Computed values

According to r2SCAN0, TbPO4 (I41/amd) has an atomic volume of 11.9 Å3/atom. When it is measured, the volume is 12.13 Å³/atom (diffraction).

At the vdW-DF3-opt2 level, RbCuZrSe3 (Cmcm) shows an atomic volume of 24.7 Å3/atom.

At the HSE06+D3 level, Cu2ZnSiS4 (CZSiS) (Pmn2_1, no. 31) shows an atomic volume of 17.6 Å3/atom. When Cu2ZnSiS4 (Pmn21) is measured, the volume is 18.26 Å³/atom (296 K, diffraction).

At the revPBE+D3 level, Pb4V2O4(Se2O5)(SeO3)4 (Fdd2, no. 43) (remark: D3 may have made this false) shows an atomic volume of 15.8 Å3/atom. Measurements on Pb4V2O4(Se2O5)(SeO3)4 (Fdd2) find a volume of 15.07 Å³/atom (296 K, diffraction).

According to LAK, LuMnO3 (P63cm) has an atomic volume of 12.3 Å3/atom. Measurements on LuMnO3 (P63cm) find a volume of 11.96 Å³/atom (293 K, diffraction).

According to r2SCAN+rVV10, cubic nickel(II) chromite has an atomic volume of 10.1 Å3/atom. Experiment gives it a volume of 10.24 Å³/atom (302 K, diffraction).

At the rev-vdW-DF2 level, alpha-gallium monotelluride shows an atomic volume of 30.7 Å3/atom. When GaTe (C2/m) is measured, the volume is 29.94 Å³/atom (diffraction).

At the PBE level, spinel cadmium selenochromite shows an atomic volume of 22.9 Å3/atom. As measured, it has a volume of 22.07 Å³/atom (diffraction).